Calculated properties

We ran SevenNet-l3i5 (machine-learned potential) on SrAuZnSi2 (I-4m2) and found that its second-order elastic constant C$_{44}$ is 28.41 GPa, its Poisson's ratio (Voigt–Reuss–Hill average) is 0.360, its longitudinal sound speed in the polycrystalline material is 3.903 km s⁻¹, its polycrystalline transverse sound velocity is 1.824 km s⁻¹ and its Debye temperature from elastic constants is 226.8 K.

When ordered InSbTe$_{1.5}$S$_{0.5}$Se (#6) is calculated with SCAN+rVV10 (remark: doubtful: the cell and its end members may not have kept one structure), the ΔH$_{mix}$ relative to InSbS$_2$Se (P21/m) and InSbTe$_2$Se (P21/m) is 32.30 meV/atom.

When ordered NiZr$_{0.5}$Ti$_{0.5}$O$_3$ (#146) is calculated with PET-OMat-S (machine-learned potential), the modulus of rigidity (Hill average) is 76.59 GPa, the E$_{Hill}$ is 198.2 GPa, the ω$_{max}$(Γ) of the simulation cell is 660.0 1/cm, the ΔH$_{mix}$ relative to NiTiO$_3$ (R$\bar{3}$) and NiZrO$_3$ (R$\bar{3}$) is 1.588 meV/atom, the Poisson's ratio (Voigt–Reuss–Hill average) is 0.294 and the longitudinal sound speed in the polycrystalline material is 7.019 km s⁻¹.

We ran rVV10 on TiNbMoZn (#99) (-3% uniaxial strain along [001]) and found that its mean atomic volume is 16 Å3/atom.

We ran OFR2 on PdCu$_4$Sb (#216) and found that its heat of formation is 0.0 eV atom⁻¹.

We ran AM05 on NaH2I (Pmmn) and found that its computed bandgap is 4.1 eV.

We ran HSE06 on ZnGa$_2$Se$_2$ (#166) (remark: doubtful: it relaxed to a cell whose proportions differ from the given one's by over 8%) and found that its computed bandgap is 1.3 eV.

We ran HSE06 on NbAuIn$_2$ (#123) and found that its computed bandgap is 0.0 eV.

We ran HSE06+D3(BJ) on InAl3Se4 (P63mc) (at 1.5 GPa) (remark: without LO-TO splitting) and found that its highest Γ-point phonon frequency is 482 1/cm.

We ran MACE-MPA-0 (machine-learned potential) on Ca$_2$ZnAl$_3$ (#166) and found that its wavenumber of the lowest-lying optical phonon at the Brillouin zone centre (negative if imaginary) is 115.8 1/cm.

When ordered AlAs$_{0.8}$Sb$_{0.2}$ (#119) is calculated with r²SCAN, the second-order elastic constant C$_{33}$ is 108.8 GPa, the second-order elastic constant C$_{44}$ is 53.45 GPa, the Poisson's ratio (Voigt–Reuss–Hill average) is 0.255, the hardness (Vickers, empirical estimate) is 6.325 GPa, the longitudinal sound speed in the polycrystalline material is 5.763 km s⁻¹ and the polycrystalline transverse sound velocity is 3.306 km s⁻¹.

We ran r2SCAN+D3(BJ) on AgBrCl (#11) (+2% uniaxial strain along [010]) and found that its electronic density of states near the Fermi level (within about 0.2 eV) is 0.725 states/eV per atom, its strain-induced change in total energy is 1.507 meV/atom and its uniaxial stress (tension positive) is 0.927 GPa.

We ran PBEsol on LiIrTe$_2$ (#164) (+6.75% shear strain between [11-20] and [1-100]) (remark: without LO-TO splitting) and found that its highest Γ-point phonon frequency is 311 1/cm.

When Ti$_6$RuTe$_2$ (#189) is calculated with SCAN, the heat of formation is -0.5 eV atom⁻¹.

When Ba2AgCuAs2 (P-6m2) is calculated with SevenNet-0 (machine-learned potential), the modulus of rigidity (Hill average) is 17.86 GPa, the E$_{Hill}$ is 47.09 GPa, the second-order elastic constant C$_{11}$ is 74.00 GPa, the second-order elastic constant C$_{12}$ is 40.10 GPa, the second-order elastic constant C$_{13}$ is 27.31 GPa and the second-order elastic constant C$_{33}$ is 58.79 GPa.

We ran r2SCAN+SOC on Ti$_3$Co$_2$Ir$_3$ (#189) (-3.6% uniaxial strain along [0001], other dimensions held) and found that its electronic density of states near the Fermi level (within about 0.2 eV) is 0.924 states/eV per atom, its strain-induced change in total energy is 19.95 meV/atom and its uniaxial stress (tension positive) is -13.49 GPa.

We ran LDA on ordered CuZn$_{0.5}$Cd$_{0.5}$VO$_4$ (#12) and found that its mean atomic volume is 11 Å3/atom.

When InSc (#123) is calculated with optPBE-vdW (remark: doubtful), the Fermi-surface average of v$_F$ is 2.866 10⁵ m/s.

When LuAlO3 (P21/m) is calculated with LDA, the heat of formation is -3.6 eV atom⁻¹.

We ran r²SCAN on Ti$_5$Ru (#65) (+3% uniaxial strain along [100], other dimensions held) and found that its electronic density of states near the Fermi level (within about 0.2 eV) is 1.144 states/eV per atom, its strain-induced change in total energy is 9.989 meV/atom and its uniaxial stress (tension positive) is 6.471 GPa.

We ran PBEsol+DMFT on MoVTe$_4$ (#187) and found that its computed bandgap is 0.0 eV.

When Ga5AsSb4 (Cm) is calculated with PET-MAD-S 1.6+D3(BJ) (machine-learned potential), the modulus of rigidity (Hill average) is 32.66 GPa, the E$_{Hill}$ is 81.54 GPa, the Poisson's ratio (Voigt–Reuss–Hill average) is 0.248, the hardness (Vickers, empirical estimate) is 4.931 GPa, the longitudinal sound speed in the polycrystalline material is 4.185 km s⁻¹ and the polycrystalline transverse sound velocity is 2.421 km s⁻¹.

When SrAgP (#194) (on the lattice of BaAgP) is calculated with HSE06, the computed lowest direct bandgap is 0.405 eV.

When Zr$_5$Mo (#12) is calculated with PBEsol, the mean atomic volume is 21 Å3/atom.

As measured, NiSn (P63/mmc) has a volume of 18.18 Å³/atom (diffraction). When NiSn (#59) is calculated with r²SCAN, the mean atomic volume is 17 Å3/atom.

When GaAl$_2$BN$_4$ (#6) is calculated with HSE06 (remark: doubtful), the hole effective mass (harmonic mean over directions) is 0.737 m₀.

When hexagonal lanthanum(III) oxide (+0.75% uniaxial strain along [1-100]) is calculated with LDA, the strain-induced change in total energy is 0.274 meV/atom and the uniaxial stress (tension positive) is 0.800 GPa.

We ran r²SCAN on GeSi$_5$C$_6$ (#25) and found that its mean atomic volume is 11 Å3/atom.

Experimentally, MgZn2O3 (alloy, P63mc) has a band gap of 3.99 eV (film, optical transmission). We ran PBEsol+U on MgZn$_2$O$_3$ (#119) (-2% biaxial strain in the (001) plane) and found that its computed bandgap is 2.0 eV.

When RbKAuP (#40) is calculated with MACE-MPA-0 (machine-learned potential) (remark: doubtful: it relaxed to a cell whose proportions differ from the given one's by over 8%), the heat of formation is -0.5 eV atom⁻¹.

When ordered In$_{0.2}$Al$_{0.8}$Sb$_{0.8}$As$_{0.2}$ (#8) is calculated with PBEsol (remark: doubtful), the ⟨ε$_∞$⟩ is 12.66 and the directionally averaged long-wavelength refractive index is 3.558.

When Mg$_2$CdZn$_3$Te$_6$ (#156) is calculated with r²SCAN, the density is 4.951 g/cm3, the mean nearest-neighbour (NN) spacing is 2.709 Å, the lattice constant a is 4.439 Å, the cell length c is 22.07 Å and the ⟨d$_{NN}$⟩ (Te site, 4-fold coordination) is 2.733 Å.